{"compound": "Ru2GaP", "space_group": "P21", "system": "uniaxially strained by -1% along [001]", "method": "r²SCANh", "remark": "doubtful: the step to a band edge, which was taken from another method's bands, may not hold here", "calculated smallest direct gap [eV]": 0.563}
{"compound": "m-Li2ZrO3", "system": "+3% (001) biaxial strain, out-of-plane dimension fixed", "method": "HSE06@PBE", "calculated smallest direct gap [eV]": 5.802, "expt.": "unstrained Li2ZrO3 (C2/c): smallest direct gap = 5.5 eV (powder, UV-vis diffuse reflectance)"}
{"compound": "ordered Hf0.5Zr0.5O2", "space_group": "Pmmn", "system": "applied [100]–[001] shear of +6.75%", "method": "GW (G0W0@PBE)", "calculated smallest direct gap [eV]": 5.896}
{"compound": "PbCaHf2O6", "space_group": "P4/mmm", "system": "at 6 GPa", "method": "PBE", "calculated smallest direct gap [eV]": 3.477}
{"compound": "NaHSO4", "space_group": "P21/c", "system": "+3.6% shear strain between [100] and [010]", "method": "HSE06@PBE", "calculated smallest direct gap [eV]": 7.796}
{"compound": "NaCl-type MgTe", "method": "HSE06@PBE", "calculated smallest direct gap [eV]": 3.179, "expt.": "MgTe (F-43m): band gap = 3.5 eV (quoted in the Experimental column of Table 1)"}
{"compound": "HfMoO5", "space_group": "Pmn21", "system": "pressure: 6 GPa", "method": "PBE", "calculated smallest direct gap [eV]": 0.703}
{"compound": "OsSbS", "space_group": "P21/c", "system": "cell parameters taken from FeSbS", "method": "revTPSS", "calculated smallest direct gap [eV]": 1.624, "expt.": "unstrained OsSbS (P21/c): band gap = 1.2 eV (thermal gap, from data above 700 K, resistivity vs temperature)"}